cubic CsO₄Cl (space group F4̄3m), +3.6% (111) biaxial strain, out-of-plane dimension fixed by SevenNet-l3i5 (machine-learned potential) (remark: without LO-TO splitting) => highest zone-center phonon frequency 998 cm-1
rhombohedral ZnGeN₂ (space group R3m), at p = 10 GPa by PBEsol (remark: without LO-TO splitting) => highest zone-center phonon frequency 812 cm-1; vs measured: ZnGeN2 (Pna21) at ambient pressure: highest zone-centre phonon 785.9 cm⁻¹ (single crystal, polarized micro-Raman)